When a Sb_Nb center in NbWS2Se2 (P3m1, no. 156) (sublattice concentration 1/4) is calculated with LDA, the electronic density of states near the Fermi level (within about 0.4 eV) is 0.272 states/eV per atom.

We ran PBEsol on VZn3 (Pm-3m, no. 221) and found that its unit-cell parameter a is 3.765 Å, its mass density is 7.685 g/cc, its mean nearest-neighbour (NN) spacing is 2.663 Å and its minimum distance between any two atoms is 2.663 Å. In experiments on it, a = 3.848 Å (diffraction).

When a neutral Nb-on-Al antisite in TiNbRu4Al2 (R-3m) (32-atom cell) is calculated with PBEsol (remark: doubtful), the electronic density of states near the Fermi level (within about 0.4 eV) is 0.300 states/eV per atom.

We ran r2SCAN on a film, in (0001) orientation, of Pb (metallic lead) (slab thickness of about 15 Å) and found that its electronic density of states near the Fermi level (within about 0.2 eV) is 0.674 states/eV per atom.

We ran PBE+D3(BJ) on an As_S center (site 2 of 2) in InS (indium monosulfide) (R3m, no. 160) (sublattice concentration 1/14) and found that its unit-cell parameter a is 3.918 Å, its cell length c is 23.72 Å, its ⟨dNN⟩ (dopant site, 3-fold coordination) is 2.601 Å and its lattice volume change on a per-atom basis is 0.376 %.

When the (001) surface of YbTe (Fm-3m) (15.6 Å film) is calculated with r²SCAN+D4 (remark: doubtful: it includes the strain energy of another functional's geometry), the surface energy σ is 0.50 J/m2.

We ran SevenNet-l3i5 (machine-learned potential) on In2Ga4As5P (Cm) and found that its volume per atom is 25.1 A^3/atom.

When the (001) surface of Ba2TiO4 (I4/mmm) (20.2 Å film) is calculated with HSE06, the valence band maximum below the vacuum level is 4.14 eV.

We ran rev-vdW-DF2 on the WPt(001) surface (Pmma, no. 51) (thickness t = 19.9 Å) and found that its electronic density of states near the Fermi level (within about 0.2 eV) is 0.717 states/eV per atom.

When a Si_Ge^0 center in Zr2Ti2Si3Ge (P1, no. 1) (32 atoms per supercell) is calculated with r2SCAN, the electronic density of states near the Fermi level (within about 0.4 eV) is 0.377 states/eV per atom.

We ran HSE06@PBE on the Cd2ZnTe3(11-20) surface (P3m1, no. 156) (thickness t = 6.9 Å) and found that its valence band maximum below the vacuum level is 5.75 eV.

When TiSnGeSiO8 (P1, no. 1) is calculated with r2SCAN, the highest Gamma-point phonon wavenumber of the calculated cell is 1081 cm⁻¹.

We ran SevenNet-0 (machine-learned potential) on alpha-quartz silicon dioxide (P3221, no. 154) and found that its volume per atom is 13.4 A^3/atom. Measurements on it find a volume of 12.56 Å³/atom (298 K, diffraction).

When the C49-titanium disilicide(001) surface (thickness t = 8.8 Å) is calculated with LDA, the surface energy σ is 1.93 J/m2.

We ran PBE on a Ge_P center (site 4 of 5) in ordered Ga0.6Al0.4P (Cm, no. 8) (sublattice concentration 1/15) and found that its unit-cell parameter a is 6.768 Å, its unit-cell edge length b is 3.910 Å, its cell length c is 16.10 Å, its ⟨dNN⟩ (dopant site, 4-fold coordination) is 2.445 Å and its lattice volume change on a per-atom basis is 1.093 %.

When the cubic magnesium silicide(110) surface (thickness t = 8.9 Å) is calculated with RPBE, the electron affinity χ is 3.14 eV.

We ran r2SCAN on a neutral Al-on-Mo antisite in MoAl2 (P4/mmm) (36-atom cell) and found that its electronic density of states near the Fermi level (within about 0.4 eV) is 0.362 states/eV per atom.

When a V_Sc^0 center in B2 ScAg (32-atom simulation cell, Sc-rich chemical potentials) is calculated with r2SCAN, the E_form is 2.09 eV.

We ran r2SCAN on Pb2PF (R-3m) and found that its electronic density of states near the Fermi level (within about 0.2 eV) is 0.015 states/eV per atom.

We ran LDA on a neutral S vacancy (site 4 of 8) in Zr2WMoS8 (P3m1) (36-atom cell) (remark: doubtful: the average over energy may be far from the value at the Fermi level itself, and can even change the other way) and found that its electronic density of states near the Fermi level (within about 0.4 eV) is 0.207 states/eV per atom.

We ran LDA on a Br_Se center (next to 2 Hf and 1 Ta) in HfTaSe2Te2 (Pm, no. 6) (sublattice concentration 1/8) (remark: doubtful: it includes the strain energy of another functional's geometry) and found that its substitutional energy is -0.32 eV.

We ran r²SCAN+D3(BJ)-ATM on the (11-20) facet of Hg (elemental mercury) (P63/mmc, no. 194) (thickness t = 11.4 Å) and found that its surface energy σ is 0.33 J/m2.

We ran r2SCAN on the ZrPtSi2(010) surface (Pmc21, no. 26) (thickness t = 6.9 Å) and found that its electronic density of states near the Fermi level (within about 0.2 eV) is 0.644 states/eV per atom.

We ran LDA on Ge substituting for P in PAsO4 (Pnma) (1 in 8) and found that its total spin moment per cell is 1.001 Bohr magnetons and its largest on-site spin moment is 0.519 Bohr magnetons.